First-principles data

CaMgS₂ in P4/mmm, under biaxial strain of +1.2% in the (001) plane
functional: HSE06 hybrid DFT
cell parameter a: 3.920 Å
lattice parameter c: 5.446 Å
crystallographic density D_x: 2.550 g/cm3
mean nearest-neighbour (NN) spacing: 2.723 Å
shortest S–X distance (X in the first shell): 2.723 Å
maximum first-shell bond length around sulfur: 2.772 Å

MgRh2NiC in P4/mmm, -0.8% biaxial strain in the (110) plane
functional: r2SCAN meta-GGA
cell parameter a: 4.042 Å
lattice parameter c: 3.733 Å
crystallographic density D_x: 8.191 g/cm3
mean nearest-neighbour (NN) spacing: 2.105 Å
shortest Mg–X distance (X in the first shell): 2.751 Å
maximum first-shell bond length around magnesium: 2.879 Å

MgScIrPt in F-43m
functional: r2SCAN meta-GGA
cell parameter a: 6.353 Å
crystallographic density D_x: 11.83 g/cm3
mean nearest-neighbour (NN) spacing: 2.751 Å

SrZn2AlSi in C2
functional: DFT (PBEsol)
cell parameter a: 5.897 Å
b lattice parameter: 10.93 Å
lattice parameter c: 4.153 Å
crystallographic density D_x: 4.772 g/cm3
mean nearest-neighbour (NN) spacing: 2.645 Å
avg. distance from Al to its 4 NNs: 2.571 Å

ordered Ga₀.₂₅Al₀.₇₅N in P-4m2, under biaxial strain of -3.6% in the (001) plane
functional: r2SCAN meta-GGA
cell parameter a: 3.003 Å
lattice parameter c: 9.106 Å
crystallographic density D_x: 4.180 g/cm3
mean nearest-neighbour (NN) spacing: 1.876 Å
shortest Al–X distance (X in the first shell): 1.865 Å
maximum first-shell bond length around aluminum: 1.874 Å

D019 Fe₃Ga, +0.8% uniaxial strain parallel to [0001]
functional: DFT (PBEsol)
cell parameter a: 5.085 Å
lattice parameter c: 4.145 Å
crystallographic density D_x: 8.489 g/cm3
mean nearest-neighbour (NN) spacing: 2.467 Å
shortest Fe–X distance (X in the first shell): 2.441 Å
maximum first-shell bond length around iron: 2.644 Å

D022 NbGa₃, +1.6% uniaxial strain parallel to [001]
functional: r2SCAN meta-GGA
cell parameter a: 3.783 Å
lattice parameter c: 8.860 Å
crystallographic density D_x: 7.913 g/cm3
mean nearest-neighbour (NN) spacing: 2.675 Å
shortest Ga–X distance (X in the first shell): 2.675 Å
maximum first-shell bond length around gallium: 2.913 Å
lab value: unstrained NbGa3 (I4/mmm): a = 3.793, c = 8.705 Å (293 K, X-ray diffraction)

TaNbGe in Fmmm, +2% uniaxial strain along [001]
functional: r2SCAN meta-GGA
cell parameter a: 5.229 Å
b lattice parameter: 8.732 Å
lattice parameter c: 8.949 Å
crystallographic density D_x: 11.27 g/cm3
mean nearest-neighbour (NN) spacing: 2.662 Å
shortest Ta–X distance (X in the first shell): 2.670 Å

CdAlBiTe in R3m
functional: r2SCAN meta-GGA
cell parameter a: 4.545 Å
lattice parameter c: 22.49 Å
crystallographic density D_x: 5.892 g/cm3
mean nearest-neighbour (NN) spacing: 2.734 Å

BaPtWO₆ in P312
functional: r2SCAN meta-GGA
cell parameter a: 5.293 Å
lattice parameter c: 5.705 Å
crystallographic density D_x: 7.345 g/cm3
mean nearest-neighbour (NN) spacing: 2.022 Å

AlInSbBi in Pmm2, -0.8% biaxial strain in the (010) plane
functional: r2SCAN meta-GGA
cell parameter a: 4.511 Å
b lattice parameter: 4.602 Å
lattice parameter c: 6.420 Å
crystallographic density D_x: 5.887 g/cm3
mean nearest-neighbour (NN) spacing: 2.744 Å
shortest Al–X distance (X in the first shell): 2.694 Å

Ca₃Ga₂O₆ in I4/mmm, pressurized to 6 GPa
functional: r2SCAN meta-GGA
cell parameter a: 3.722 Å
lattice parameter c: 18.66 Å
crystallographic density D_x: 4.570 g/cm3
mean nearest-neighbour (NN) spacing: 1.979 Å
shortest Ga–X distance (X in the first shell): 1.842 Å
maximum first-shell bond length around gallium: 1.900 Å

AlB₂PAs₂ in Imm2, +1% uniaxial strain parallel to [010]
functional: DFT (PBEsol)
cell parameter a: 3.506 Å
b lattice parameter: 10.63 Å
lattice parameter c: 5.071 Å
crystallographic density D_x: 4.029 g/cm3
mean nearest-neighbour (NN) spacing: 2.076 Å
shortest Al–X distance (X in the first shell): 2.311 Å

Ti3InN in Pm-3m
functional: r2SCAN meta-GGA
cell parameter a: 4.182 Å
crystallographic density D_x: 6.186 g/cm3
mean nearest-neighbour (NN) spacing: 2.264 Å
lab value: a = 4.19 Å (perovskite), density 6.15 g/cm³ (cubic, X-ray density)

Al₄PtNi in P2/m
functional: r2SCAN meta-GGA
cell parameter a: 3.932 Å
b lattice parameter: 3.921 Å
lattice parameter c: 5.818 Å
crystallographic density D_x: 7.112 g/cm3
mean nearest-neighbour (NN) spacing: 2.594 Å
avg. distance from Pt to its 12 NNs: 2.658 Å

indium antimonide in Cmcm, under biaxial strain of +1.2% in the (010) plane
functional: r2SCAN meta-GGA
cell parameter a: 6.148 Å
b lattice parameter: 6.118 Å
lattice parameter c: 18.64 Å
crystallographic density D_x: 6.723 g/cm3
mean nearest-neighbour (NN) spacing: 2.967 Å
maximum first-shell bond length around antimony: 4.145 Å
lab value: unstrained InSb (F-43m): density 5.78 g/cm³ (300 K)

Au₂ScF₅ in Immm, pressurized to 6 GPa
functional: HSE06 hybrid DFT
cell parameter a: 4.003 Å
b lattice parameter: 5.591 Å
lattice parameter c: 9.993 Å
crystallographic density D_x: 7.928 g/cm3
mean nearest-neighbour (NN) spacing: 2.104 Å
⟨d_NN⟩ (Au site, 9-fold coordination): 2.664 Å

W₂MoSiC₄ in P3m1
functional: r2SCAN meta-GGA
cell parameter a: 3.128 Å
lattice parameter c: 11.44 Å
crystallographic density D_x: 9.244 g/cm3
mean nearest-neighbour (NN) spacing: 1.961 Å

chalcopyrite MgSiP2 in I-42d
functional: r2SCAN meta-GGA
cell parameter a: 5.713 Å
lattice parameter c: 10.18 Å
crystallographic density D_x: 2.285 g/cm3
mean nearest-neighbour (NN) spacing: 2.323 Å
avg. distance from Mg to its 4 NNs: 2.541 Å
lab value: a = 5.718 Å (chalcopyrite, 298 K), density 2.3 g/cm³ (chalcopyrite, 298 K, X-ray)

MgZn₂N₂ in P-3m1
functional: r2SCAN meta-GGA
cell parameter a: 3.311 Å
lattice parameter c: 5.728 Å
crystallographic density D_x: 5.589 g/cm3
mean nearest-neighbour (NN) spacing: 2.083 Å
shortest Zn–X distance (X in the first shell): 2.021 Å
maximum first-shell bond length around zinc: 2.021 Å

TiPt₂S₃Se₃ in Cm
functional: r2SCAN+D3(BJ)
cell parameter a: 18.02 Å
b lattice parameter: 3.573 Å
lattice parameter c: 5.736 Å
crystallographic density D_x: 6.938 g/cm3
mean nearest-neighbour (NN) spacing: 2.413 Å
angle between the a and c axes of the conventional cell: 91.67 °

silica in C2, under biaxial strain of -0.8% in the (010) plane
functional: HSE06 hybrid DFT
cell parameter a: 5.062 Å
b lattice parameter: 8.730 Å
lattice parameter c: 8.298 Å
crystallographic density D_x: 2.177 g/cm3
mean nearest-neighbour (NN) spacing: 1.607 Å
shortest Si–X distance (X in the first shell): 1.605 Å
lab value: unstrained SiO2 (hexagonal): density 2650 kg/m³ (298 K)

ordered Mo₀.₇₅W₀.₂₅O₃ in Cm, under biaxial strain of -2.4% in the (001) plane
functional: r2SCAN meta-GGA
cell parameter a: 10.45 Å
b lattice parameter: 10.44 Å
lattice parameter c: 4.089 Å
crystallographic density D_x: 4.941 g/cm3
mean nearest-neighbour (NN) spacing: 1.754 Å
shortest Mo–X distance (X in the first shell): 1.703 Å

IGZO in R3m, under biaxial strain of -2% in the (0001) plane
functional: r2SCAN meta-GGA
cell parameter a: 3.253 Å
lattice parameter c: 26.29 Å
crystallographic density D_x: 6.492 g/cm3
mean nearest-neighbour (NN) spacing: 1.976 Å
shortest Zn–X distance (X in the first shell): 1.970 Å
maximum first-shell bond length around zinc: 1.978 Å
lab value: InGaZnO4 (amorphous): density 5.9 g/cm³ (film, X-ray reflectivity)